crystal; space group; theory; volume per atom [Å3/atom]; measured
Hg₄TeS₃; P4̄3m; PET-OMAD-S (machine-learned potential); 27.5; -
antifluorite Li2Se; Fm-3m; DFT (PBEsol); 17.5; volume = 18.05 Å³/atom (diffraction)